- ScY₄Zn₆Zr [C2/m]: r2SCAN E_f -0.35 eV per atom
- AgCuAl2O4 [P-6m2]: HSE06 computed Eg 2.48 eV
- GaInSe₂Te [Cm], (001) biaxial strain, ε = -2.25%: r2SCAN+D3(BJ) (remark: without LO-TO splitting) highest Γ-point phonon frequency 304 1/cm
- Ba3Lu4O9 [R3]: PBEsol (remark: without LO-TO splitting) highest Γ-point phonon frequency 671 1/cm
- L12 Ir₃Ti [Pm3̄m], (001) biaxial strain, ε = +2%: r2SCAN average volume per atom 14.6 Å³ per atom; vs observed: unstrained Ir3Ti (Pm-3m): volume 14.36 Å³/atom (diffraction)
- GaNOZn [Pmc2₁]: PET-MAD-S 1.6 (machine-learned potential) mean κ_lat (T = 300 K) 39.73 W m-1 K-1, isotopically pure lattice thermal conductivity κ_pure at 300 K, averaged over x, y and z 41.66 W m-1 K-1
- AsIn₄N₃ [P3m1]: r2SCAN+D3(BJ) average volume per atom 18.1 Å³ per atom
- Nb₂WZr [Fm3̄m], same cell size and shape as ZrWMo₂: r2SCAN DOS within ~0.2 eV of EF 1.197 states/eV per atom, ⟨vF⟩ 5.388 10⁵ m/s, orientationally averaged unscreened plasma frequency 8.490 eV, direction-averaged ρλ 4.394 10⁻¹⁶ Ω m²
- CsI₃Na₂ [P3̄m1]: PET-OMAD-S (machine-learned potential) (remark: without LO-TO splitting) highest Γ-point phonon frequency 151 1/cm
- CNNaO [R3̄]: PBEsol wavenumber of the lowest-lying optical phonon at the Brillouin zone centre (negative if imaginary) 57.61 1/cm, one-third of the trace of the high-frequency dielectric tensor 2.083, zero-frequency electronic refractive index (directional average) 1.443, refractive index difference ne − no 0.278
- N₈Ta₇W [P3̄m1]: MACE-MPA-0 (machine-learned potential) Voigt–Reuss–Hill shear modulus 165.6 GPa, VRH Young's modulus 438.1 GPa, highest phonon frequency at q = 0 for the cell used in the calculation 516.0 1/cm, VRH Poisson's ratio 0.323, speed of sound (longitudinal, polycrystalline) 6.478 km/s, transverse acoustic velocity vT in polycrystalline form 3.315 km/s
- Al₈La₃Y [P3m1]: vdW-DF-C09 DOS within ~0.4 eV of EF 0.614 states/eV per atom
- AgCdLaSb₂ [P3m1]: PET-OMat-S (machine-learned potential) (remark: without LO-TO splitting) highest Γ-point phonon frequency 133 1/cm
- Br₆Cs₂HgSn [R3̄], (0001) biaxial strain, ε = +1.2%: GW (G₀W₀@HSE06) computed smallest valence-to-conduction band gap at the same k-point 2.354 eV
- PdNiO2 [R-3m], -0.5% biaxial strain in the (0001) plane: PBEsol wavenumber of the lowest-lying optical phonon at the Brillouin zone centre (negative if imaginary) 148.5 1/cm
- La₂S₃Se [Imm2]: r2SCAN electron effective mass 0.49 m₀
- Al₂In₃N₅ [R3m]: DD-r2SCANH computed Eg 1.55 eV; vs observed: Al0.40In0.60N (alloy, P63mc): optical gap 2.3 eV (film, 298 K, apparent gap, high residual carrier concentration, optical transmittance)
- IrMoNiW [Fmmm]: LDA (remark: doubtful: it includes the strain energy of another functional's geometry) E_f -0.15 eV per atom
- CsRb2AsF6 [R3]: r2SCAN average volume per atom 20.6 Å³ per atom
- WTi2Al [P42/mmc]: HSE06 computed Eg 0.00 eV
- Bi2Te2O7 [C2/m], -1% uniaxial strain along [100]: PBEsol strain energy per atom 0.563 meV atom⁻¹, longitudinal stress in uniaxial tension (+) or compression (−) -1.098 GPa
- AlGaY₂ [P4/mmm]: optB88-vdW DOS within ~0.2 eV of EF 0.402 states/eV per atom, ⟨vF⟩ 4.901 10⁵ m/s
- MnFe2Co3 [P4/mmm], +2.4% biaxial strain in the (110) plane: HSE06 net spin moment 2.42 Bohr magnetons per atom
- Ag2CdSiSe2S2 [Pc]: PBEsol average volume per atom 23.1 Å³ per atom